C18H20N2Se2 (P-1): theory against experiment

Volume
- calculated, r2SCAN+rVV10: 9.56 Å³/atom
- expt.: 10.30 Å³/atom (296 K, diffraction)